Calculated properties

MgZnSSe [Pmm2], -1% uniaxial strain along [001] by PBE -> length of lattice vector a 4.036 Å, b 4.072 Å, lattice parameter c 5.672 Å, mass per unit volume 3.576 g/cc, average nearest-neighbour interatomic distance 2.434 Å, shortest bond length from Mg to its first coordination sphere 2.463 Å
V2O5 [Pmmn], +2% uniaxial strain along [100] by HSE06 -> calculated bandgap 2.75 eV [experiment: unstrained V2O5 (Pmmn): band gap 2.2 eV (indirect)]
MgNi2Si [#194] by SevenNet-l3i5 (machine-learned potential) -> incompressibility 112 GPa
CoNi2Si6 [#164], -1.5% biaxial strain in the (0001) plane by GFN1-xTB (tight binding) -> strain energy 4.063 meV/atom, average in-plane stress (tensile positive) -2.832 GPa
ordered CdS0.25Se0.5Te0.25 [#156] by Stillinger-Weber (force field) -> arithmetic mean of the Voigt and Reuss shear moduli 28.33 GPa, isotropic Young's modulus in the Voigt–Reuss–Hill (VRH) scheme 71.69 GPa, elastic stiffness c11 87.86 GPa, elastic stiffness c12 32.28 GPa, elastic stiffness c13 30.03 GPa, elastic stiffness c33 97.90 GPa
SrTaP2Cl [#46], +2.4% biaxial strain in the (001) plane by PBEsol (remark: doubtful) -> DOS within ~0.2 eV of EF 0.120 states/eV per atom
C, nanosheet, -0.8% biaxial strain in its plane by PBEsol -> lowest zone-center optical phonon frequency (negative if imaginary) 876.3 1/cm
Hf3ReS4Se4 [P3m1], at 4 GPa by LDA -> DOS within ~0.4 eV of EF 0.356 states/eV per atom, max. atomic spin moment ms 0.000 μ_B
MnFeCo3Ni3 [#99] by MACE-MPA-0 (machine-learned potential) -> mean atomic volume 11.4 Å³ per atom
ordered Zn0.5Cd0.5Se0.75Te0.25 [#156] by SevenNet-0 (machine-learned potential) -> enthalpy of formation -0.61 eV atom⁻¹
LaThW2B8 [Amm2], +1.5% biaxial strain in the (001) plane by r²SCAN+D3(BJ)-ATM+SOC -> DOS within ~0.4 eV of EF 0.246 states/eV per atom, strain energy 7.750 meV/atom, average in-plane stress (tensile positive) 6.882 GPa
27R-SiC [#160] by PBE -> mean atomic volume 10.5 Å³ per atom [experiment: volume 10.34 Å³/atom (27-layer polytype, diffraction)]
berlinite AlPO4, +3.6% shear strain between [1-100] and [11-20] by PBE (remark: doubtful) -> direction-averaged hole mass mh (harmonic mean) 4.180 mₑ
HfV2TaN4 [#156] by PET-OMAD-S (machine-learned potential) -> enthalpy of formation -1.37 eV atom⁻¹
ordered TiTa0.5Nb0.5Ru2 [#123], +2% biaxial strain in the (001) plane by PET-OMat-S (machine-learned potential) -> strain energy 10.51 meV/atom, average in-plane stress (tensile positive) 5.714 GPa
Mn5O8 [#12] by RPBE -> max. atomic spin moment ms 3.460 μ_B [experiment: ordered moment 2.4 μB (for Mn, 9 K, neutron powder diffraction)]